Computed values

| Crystal | Space group | Method | Result | measured |
|---|---|---|---|---|
| Ga8 O24 V7 Y1 | No. 164 | r2SCAN+U | modulus of rigidity 85 GPa; E-modulus 225 GPa | - |
| Pt2 S2 Sc7(20-1) slab | No. 12 | r2SCAN | surface energy per unit area 0.92 J/m2 | - |
| La2 Li1 O6 Ru1 | No. 14 | PBEsol | cell volume per atom 12.1 Å³/atom | volume = 12.20 Å³/atom (diffraction) |
| Ac5 Sr1 Te8 | No. 82 | r2SCAN+rVV10 | elongation ratio of the Wulff shape 1; equilibrium morphology flatness 1.02; area-averaged γ of the equilibrium crystal shape (ECS) 0.67 J/m2; 5 nm particle formation energy -1.744 eV/atom; particle sphericity from the Wulff construction 0.97; proportion of the equilibrium crystal habit covered by {001} faces 3.1 % | - |